[hybrid DFT (HSE06)] Sn2Si8GeC [Cm]: longitudinal sound velocity v_l (polycrystalline) = 6.932 km s⁻¹, polycrystalline transverse sound velocity = 4.149 km s⁻¹, Debye temperature derived from elastic moduli = 499.0 K
[r2SCAN+SOC] rutile RuO2, -1.5% biaxial strain parallel to (001): cell volume per atom = 10.2 Å³/atom; vs lab value: unstrained RuO2 (P42/mnm): volume = 10.46 Å³/atom (diffraction)
[hybrid DFT (HSE06)] monoclinic VS [Cm] (remark: doubtful: a missing or small moment may come from starting with too little spin, or none): DOS near E_F (about ±0.2 eV) = 0.184 states/eV per atom, ⟨v_F⟩ = 2.172 10⁵ m/s
[r2SCAN+SOC] monoclinic Sr2N2H [C2/c] (remark: doubtful: it includes the strain energy of another functional's geometry): E_form = -0.65 eV per atom
[PET-MAD-S 1.6 (machine-learned potential)] tetragonal Rb2Mg2PBi [P4mm]: G_VRH = 17.23 GPa, E_Hill = 41.42 GPa, second-order elastic constant C11 = 58.76 GPa, second-order elastic constant C12 = 5.70 GPa, second-order elastic constant C13 = 12.23 GPa, second-order elastic constant C33 = 34.26 GPa
[DFT (PBEsol)] hexagonal MgZnSSe [P6_3mc]: softest optical mode frequency at q = 0 (negative if unstable) = 35.23 cm^-1, orientation-averaged phonon thermal conductivity at room temperature = 12.42 W m⁻¹ K⁻¹, phonon thermal conductivity κ_ph in the plane normal to c at room temperature = 14.29 W m⁻¹ K⁻¹, c-axis component of the lattice thermal conductivity tensor at room temperature = 8.677 W m⁻¹ K⁻¹, average κ_L at room temperature (isotopically pure) = 12.93 W m⁻¹ K⁻¹
[r2SCAN+D3(BJ)-ATM] tetragonal CuZn2AlS4 [I-42m]: low-frequency dielectric constant = 8.2
[AM05] tetragonal TiVGe [I4/mmm]: E_form = -0.63 eV per atom
[hybrid DFT (HSE06)] tetragonal Na3SbSe4 [I-42m]: calculated direct gap E_g,dir = 2.644 eV
[hybrid DFT (HSE06)] tetragonal MgFePt2 [P4/mmm]: bulk modulus = 70 GPa
[LAK] tetragonal Hf3CN2 [I4/mmm], lattice fixed to that of Ti3CN2: DOS near E_F (about ±0.2 eV) = 0.184 states/eV per atom
[SevenNet-0 (machine-learned potential)] tetragonal PtAlSi [P4/nmm]: cell volume per atom = 16.7 Å³/atom